First-principles data

| Compound | Space group | System | Theory | Remark | Result | observed |
|---|---|---|---|---|---|---|
| LaScNb<sub>2</sub>O<sub>8</sub> | I-4, #82 | - | PBEsol | - | cell length a 5.187 angstrom; c 10.91 angstrom; density ρ 5.628 g/cm³; average nearest-neighbor distance 1.951 angstrom; shortest Nb–neighbor distance in the first coordination shell 1.873 angstrom; maximum first-shell Nb–neighbour separation r<sub>max</sub> 1.877 angstrom | - |
| GeTi2O6 | C222 | on the lattice of GeHf2O6 | r2SCAN | - | theoretical lowest direct band-gap energy E<sub>dir</sub> 3.391 eV | - |
| RuCoSi<sub>4</sub> | P4/mmm, #123 | - | SevenNet-l3i5 (machine-learned potential) | doubtful: it relaxed to a cell whose proportions differ from the given one's by over 8% | formation energy -0.44 eV/atom | - |
| Mg2CdZnO4 | P4/mmm | - | SevenNet-l3i5 (machine-learned potential) | - | shear modulus (VRH average) 68.09 GPa; Young's modulus E in the Hill approximation 178.6 GPa; elastic modulus C<sub>11</sub> 234.2 GPa; elastic modulus C<sub>12</sub> 121.1 GPa; elastic modulus C<sub>13</sub> 117.6 GPa; elastic modulus C<sub>33</sub> 241.3 GPa | - |
| cubic barium stannate | - | initial structure: P4mm | GW (G0W0@PBE) | - | theoretical band gap 2.06 eV | band gap = 3.1 eV (perovskite) |
| KEuHfNbO<sub>6</sub> | F-43m, #216 | - | PBE+U | - | magnetic moment 0.70 Bohr magnetons per atom | - |
| ScGaN<sub>2</sub> | P3m1, #156 | biaxially strained by -1% in the (11-20) plane | BLYP | - | theoretical lowest direct band-gap energy E<sub>dir</sub> 2.024 eV | - |
| LaOs3Pb2 | P6/mmm | - | PET-OMat-S (machine-learned potential) | - | min. optical phonon freq. at Γ (imag. as negative) -89.88 cm⁻¹ | - |
| rhenium ditelluride | - | ultrathin sheet | MACE-MPA-0 (machine-learned potential) | - | mean 2D Young's modulus 9.24 N/m | - |
| InGaN2 | R-3m | - | PBE | without LO-TO splitting | highest-frequency Γ mode without LO–TO splitting 539 cm⁻¹ | - |
| KCu<sub>4</sub>In<sub>6</sub> | P-6m2, #187 | - | PBEsol | - | cell volume per atom 20.3 Å³/atom | - |
| LiMnPO4 | P-421m | - | PBEsol | not the ground state | cell volume per atom 12.5 Å³/atom | LiMnPO4 (Pnma): volume = 10.81 Å³/atom (diffraction) |
| monoclinic copper germanium sulfide | Cc, #9 | - | PBEsol | - | density ρ 4.526 g/cm³; average nearest-neighbor distance 2.247 angstrom; cell length a 6.403 angstrom; lattice constant b 11.16 angstrom; c 6.435 angstrom; β angle of the conventional unit cell 109.2 ° | density = 4.36 g/cm³, a = 5.3 Å (on the paper's own axes) |
| tungsten | Fm-3m, #225 | - | PBE | - | density of states N(E) averaged over approximately E<sub>F</sub> ± 0.2 eV 1.300 states/eV per atom; average Fermi velocity 4.684 10⁵ m/s | - |
| CdZn<sub>2</sub>S<sub>2</sub>Te | P3m1, #156 | biaxially strained by -0.5% in the (11-20) plane | PBEsol | - | cell volume per atom 23.7 Å³/atom | - |
| lead bromide | Cmce, #64 | - | rev-vdW-DF2 | doubtful: a label or description may not fit the structure that was computed | cell length a 4.462 angstrom; lattice constant b 7.544 angstrom; c 12.98 angstrom; density ρ 5.577 g/cm³; average nearest-neighbor distance 3.051 angstrom; shortest Pb–neighbor distance in the first coordination shell 3.051 angstrom | PbBr2 (Pnma): density = 6.66 g/cm³ |